{"compound": "VNbS4", "space_group": "#59", "method": "r²SCAN+rVV10", "remark": "the magnetic order is undecided", "net magnetic moment [μB/atom]": 0.00}
{"compound": "Mg3B2N4", "space_group": "#199", "method": "r2SCAN", "net magnetic moment [μB/atom]": 0.00}
{"compound": "phosphorus oxynitride (PON)", "space_group": "#62", "method": "r2SCAN", "formation energy [eV/atom]": -0.96, "observed": "PON (alloy, I-42d): formation enthalpy -371.7 kJ/mol, or -1.284 eV/atom (298 K, high-temperature solution calorimetry in sodium molybdate melt)"}
{"compound": "Al3OF7", "space_group": "#63", "method": "r2SCAN", "volume [Å³/atom]": 9.9}
{"compound": "Co2GeB", "space_group": "#187", "method": "r2SCAN", "largest atomic moment [μB]": 1.00, "magnetisation [T]": 0.00, "size of the spin polarisation at Fermi level [%]": 0.00, "lead of parallel spins over the best other order [meV per magnetic atom]": -78.8}
{"compound": "AlBaO4", "space_group": "#1", "method": "r2SCAN", "volume [Å³/atom]": 15.8}
{"compound": "AlFeNaH6", "space_group": "#149", "method": "r2SCAN", "volume [Å³/atom]": 8.9}
{"compound": "HfMgBi2O8", "space_group": "#44", "method": "G0W0 with spin-orbit coupling", "calculated band gap [eV]": 1.45}
{"compound": "Ti2In3N5", "space_group": "#143", "method": "r2SCAN", "density [g/cm³]": 6.26, "energy above competing phases [meV/atom]": 90, "cohesive energy [eV/atom]": 4.81, "states at Fermi level [per eV per atom]": 0.19}
{"compound": "La2CuSiN4", "space_group": "C2/m", "method": "r2SCAN", "calculated band gap [eV]": 0.15}
{"compound": "nickel tungstate (NiWO4)", "space_group": "#7", "method": "r²SCAN+U+rVV10", "formation energy [eV/atom]": -1.86, "observed": "NiWO4 (P2/c): formation enthalpy -270.9 kcal/mol (298 K)"}
{"compound": "MgCoTe3", "space_group": "C2/m", "method": "r²SCAN+rVV10", "calculated band gap [eV]": 0.00}
{"compound": "InMn2SmSi2O10", "space_group": "#5", "method": "HSE06", "density [g/cm³]": 5.39, "energy above competing phases [meV/atom]": 59}
{"compound": "RuBiLaO5", "space_group": "#14", "method": "r²SCAN+rVV10", "formation energy [eV/atom]": -2.06}
{"compound": "MnIrAl", "space_group": "I4/mmm", "system": "(001) surface", "method": "r2SCAN", "surface energy [J/m2]": 1.83}
{"compound": "Pt2NiV", "space_group": "#139", "method": "r2SCAN", "largest atomic moment [μB]": 1.05, "magnetisation [T]": 0.00, "size of the spin polarisation at Fermi level [%]": 0.00, "lead of parallel spins over the best other order [meV per magnetic atom]": -25}